compound	symmetry	system	theory	remark	result	experimental value
tetragonal Cu5SbTe2	I4/mmm, tetragonal	-	rVV10	-	density 7.349 g/cm³; mean distance to the nearest neighbour 2.663 Å; lattice constant a 3.984 Å; lattice constant c 19.78 Å; mean distance from the Cu site to its first shell of neighbours 2.766 Å	-
orthorhombic In2TeS	Pmn2_1, orthorhombic	uniaxial strain ε = +1% along [001]	HSE06	-	calculated band gap 1.71 eV	-
trigonal ScPd2Mg2	P-3m1, trigonal	with the lattice vectors of ScPd2In2	PBEsol	-	resistivity from phonons at 300 K (in the basal plane) 14.28 μΩ cm; resistivity from phonons at 300 K (along c) 14.50 μΩ cm; electron-phonon coupling constant λ 0.313; electrons' mean free path at 300 K 9.162 nm	-
cubic BaScO3	Pm-3m, cubic	-	HSE06	-	density of states within about 0.2 eV of the Fermi level 0.704 states/eV per atom	-
rhombohedral Mg5Zn	R32, rhombohedral	-	MS0	-	volume 20.8 Å³/atom	-
orthorhombic CaLaZn4	Imm2, orthorhombic	-	LDA (VWN)	-	density of states within about 0.2 eV of the Fermi level 0.758 states/eV per atom	-
tetragonal W3Ge4	I4/mmm, tetragonal	-	r²SCAN	-	shear modulus (Hill average) 153.2 GPa; Young's modulus (Hill average) 368.6 GPa; elastic constant C11 341.7 GPa; elastic constant C12 151.9 GPa; elastic constant C13 125.0 GPa; elastic constant C33 374.1 GPa	-
monoclinic Pb6SSe5	C2/m, monoclinic	-	GFN1-xTB (tight binding)	-	volume 25.5 Å³/atom	-
TaNiB	Cmcm	-	PBEsol	-	formation energy -0.66 eV/atom	-
Ta2NbS6	Cm	-	r2SCAN+D3(BJ)	-	density 6.144 g/cm³; mean distance to the nearest neighbour 2.465 Å; lattice constant a 5.756 Å; lattice constant b 9.970 Å; lattice constant c 6.391 Å; β of the conventional cell 107.5 °	-
HfPt	P4/nmm	-	r2SCAN+rVV10	-	volume 18.6 Å³/atom	HfPt (Pm-3m): volume = 16.85 Å³/atom (diffraction)
cubic CsBaIrH6	F-43m, cubic	-	rev-vdW-DF2	-	lowest optical phonon at the zone centre (negative if imaginary) 74.81 cm⁻¹	-
orthorhombic TaNbMn	Imma, orthorhombic	with the lattice vectors of TaVMn	WC	-	density of states within about 0.2 eV of the Fermi level 1.101 states/eV per atom	-
InGa3P2As2	P3m1	at 4 GPa	HSE06	-	calculated band gap 1.53 eV	-
rhombohedral ScCuS2	R-3m, rhombohedral	-	N12	-	lowest optical phonon at the zone centre (negative if imaginary) 69.45 cm⁻¹	-
trigonal RbKPdC2	P3m1, trigonal	-	LDA	without LO-TO splitting	highest zone-center phonon 1861 cm-1	RbKPdC2 (alloy, P-3m1): highest zone-centre phonon = 1842 cm⁻¹ (Raman)
rhombohedral MgCdO2	R3m, rhombohedral	-	rVV10	-	electron effective mass 0.17 m_e	-
omega-Ti	-	uniaxial strain ε = +0.75% along [0001]	PBEsol	-	lowest optical phonon at the zone centre (negative if imaginary) 134.2 cm⁻¹	-
rhombohedral In2As2STe5	R3m, rhombohedral	-	LDA	-	lowest optical phonon at the zone centre (negative if imaginary) 22.00 cm⁻¹	-
cubic TiPtNiAl	F-43m, cubic	-	PBEsol	-	bulk modulus 193 GPa	-
tetragonal Ta2MoLi	P4/mmm, tetragonal	with the lattice vectors of Ta2MoZn	r2SCAN+SOC	-	density of states within about 0.2 eV of the Fermi level 0.750 states/eV per atom; mean Fermi velocity 3.614 10⁵ m/s	-
zinc-blende GaSb	F-43m	+2.4% biaxial strain in the (111) plane, other dimensions held	HSE06	-	calculated band gap 0.30 eV	unstrained GaSb (F-43m): band gap = 0.68 eV (300 K)
BaRh3Al2	P6/mmm	-	PBEsol	-	bulk modulus 124 GPa	-
tetragonal HfZrO4	I4_1/a, tetragonal	-	PET-MAD-S 1.6 (machine-learned potential)	-	volume 11.2 Å³/atom	-
cubic PtGe	P2_13, cubic	-	r²SCAN	-	density 13.49 g/cm³; mean distance to the nearest neighbour 2.555 Å; lattice constant a 5.090 Å; mean distance from the Pt site to its 13 nearest neighbours 2.992 Å	-
hexagonal Y3PdAl5	P-62m, hexagonal	-	rSCAN	-	volume 20.6 Å³/atom	-
rhombohedral ZnCrF6	R-3, rhombohedral	-	LDA+U	-	calculated band gap 1.18 eV	-
orthorhombic TaNb3Mn2	Fmm2, orthorhombic	-	HSE06	-	calculated band gap 0.00 eV	-
hexagonal YTlSe2	P6_3/mmc, hexagonal	-	PET-OMat-S (machine-learned potential)	-	shear modulus (Hill average) 20.33 GPa; Young's modulus (Hill average) 51.81 GPa; elastic constant C11 66.46 GPa; elastic constant C12 23.60 GPa; elastic constant C13 23.95 GPa; elastic constant C33 67.91 GPa	-
Mg2HfZr7Zn2	I4mm	+2% uniaxial strain along [001]	r²SCAN	-	lowest optical phonon at the zone centre (negative if imaginary) 74.63 cm⁻¹	-
BaAcGaO4	I4mm	-	PBEsol	-	hole mass (harmonic mean over directions) 1.244 m_e; shear modulus (Hill average) 61.68 GPa; Young's modulus (Hill average) 160.8 GPa; elastic constant C11 211.7 GPa; elastic constant C12 84.43 GPa	-
tetragonal Rb2TaSCl5	I4mm, tetragonal	-	PBEsol	-	shear modulus (Hill average) 6.85 GPa; Young's modulus (Hill average) 17.49 GPa; elastic constant C11 27.17 GPa; elastic constant C12 5.68 GPa; elastic constant C13 8.63 GPa	-